DFT results

compound & space group & system & functional & remark & result & observed \\
\hline
cubic NiSn & Pm-3m, No. 221 & - & hybrid DFT (HSE06) & without LO-TO splitting & maximum zone-center phonon frequency (no LO-TO splitting) 124 cm-1 & - \\
Rb3CdH5 & I4/mcm & +2.4% biaxial strain in the (001) plane, other dimensions held & DFT-PBEsol & - & static k value 10.6 & - \\
HgZn3STe3 & P3m1 & +2.4% biaxial strain in the (10-10) plane & Stillinger-Weber (force field) & - & cell volume per atom 27.7 Å^3/atom & - \\
triclinic ordered CdAl0.75Ga0.25AsO & P1, No. 1 & in the Mg4Al3GaAs4O4 lattice & DD-r²SCANH+SOC & - & calculated energy band gap 1.63 eV & - \\
tetragonal Cu3AsTe4 & I-42m, No. 121 & +2% strain along [100], no Poisson relaxation & HISS & - & calculated energy band gap 0.00 eV & - \\
orthorhombic RbSnH & Ama2, No. 40 & - & hybrid DFT (HSE06) & - & calculated energy band gap 1.03 eV & - \\
tetragonal InGdPtGe2 & I-4m2, No. 119 & - & DFT (r2SCAN) & - & total magnetic moment per atom 1.42 μB/atom & - \\
cubic FrCdCl3 & Pm-3m, No. 221 & +1.5% shear, axes [110] and [001] & SG4 & - & elastic strain energy 0.282 meV atom⁻¹; shear stress 0.210 GPa & - \\
trigonal ordered Mg0.5Zn0.5S0.75Te0.25 & P3m1, No. 156 & at 4 GPa & DFT-PBEsol & without LO-TO splitting & maximum zone-center phonon frequency (no LO-TO splitting) 419 cm-1 & - \\
rhombohedral Ta2Ti3Mn & R-3m, No. 166 & - & r²SCAN+rVV10 & - & cell volume per atom 15.8 Å^3/atom & - \\
Cu2CdSnTe4 & I-42m & - & DFT-PBEsol & - & formation energy -0.17 eV atom⁻¹ & - \\
tetragonal Hf3Se2 & I4/mmm, No. 139 & in the Hf3Te2 lattice & r²SCAN+D3(BJ) & - & wavenumber of the lowest-lying optical phonon at the Brillouin zone centre (negative if imaginary) 60.83 cm-1 & - \\
orthorhombic LaAgPt2Zn2 & Cccm, No. 66 & - & DFT (r2SCAN) & - & lattice parameter along the a axis 5.563 Å; b-axis lattice constant 9.751 Å; unit-cell edge length c 8.172 Å; ρ 11.50 g/cm³; avg. NN distance rNN 2.700 Å; mean nearest-neighbour (NN) distance of silver for a coordination number of 8 2.703 Å & - \\
TiO2(B) & C2/m & +2.25% shear strain between [001] and [010] & MACE-MPA-0 (machine-learned potential) & - & elastic strain energy 1.242 meV atom⁻¹; shear stress 1.436 GPa & - \\
monoclinic KLa2NbO6 & C2/m, No. 12 & - & hybrid DFT (HSE06) & - & cell volume per atom 15.7 Å^3/atom & - \\
monoclinic Rb2NaInI2Cl2 & P2/m, No. 10 & - & PET-MAD-S 1.6 (machine-learned potential) & - & formation energy -1.61 eV atom⁻¹ & - \\
rhombohedral AuPd2Sn2Sb & R-3m, No. 166 & - & DFT (r2SCAN) & - & calculated energy band gap 0.00 eV & - \\
tetragonal CrZnAl2 & I-4m2, No. 119 & - & HISS & doubtful: a missing or small moment may come from starting with too little spin, or none & density of states within about 0.2 eV of the Fermi energy 0.025 states/eV per atom; G_VRH 100.8 GPa; Hill Young's modulus EH 244.0 GPa; elastic modulus C11 219.1 GPa; elastic modulus C12 128.4 GPa; elastic modulus C13 72.23 GPa & - \\
monoclinic Nb2WO8 & Cm, No. 8 & - & DFT (r2SCAN) & doubtful: two programs disagree under PBEsol & direction-averaged hole mass mh (harmonic mean) 2.043 m0 & - \\
rhombohedral CaCdBr2 & R-3m, No. 166 & - & DFT-PBEsol & - & elastic modulus C13 2.65 GPa; elastic modulus C33 8.94 GPa; elastic modulus C44 1.55 GPa; isotropic aggregate VP 1.885 km s⁻¹ & - \\
half-Heusler HfPdSn & - & under biaxial strain of -2.4% in the (111) plane & DFT-PBEsol & - & cell volume per atom 20.1 Å^3/atom & unstrained HfPdSn (F-43m): volume = 20.83 Å³/atom (diffraction) \\
C15 SrPt2 & - & - & hybrid DFT (HSE06) & doubtful: it includes the strain energy of another functional's geometry & formation energy -0.94 eV atom⁻¹ & - \\
trigonal LaZrCo2Ga2 & P-3m1, No. 164 & - & MACE-MPA-0 (machine-learned potential) & - & wavenumber of the lowest-lying optical phonon at the Brillouin zone centre (negative if imaginary) 75.20 cm-1 & - \\
tetragonal dicobalt boride & I4/mcm, No. 140 & at 8 GPa & hybrid DFT (HSE06) & - & total magnetic moment per atom 0.97 μB/atom & Co2B (I4/mcm) at ambient pressure: saturation moment per atom = 0.5222 μB (single crystal, easy-axis spontaneous magnetization from Arrott-Belov plots) \\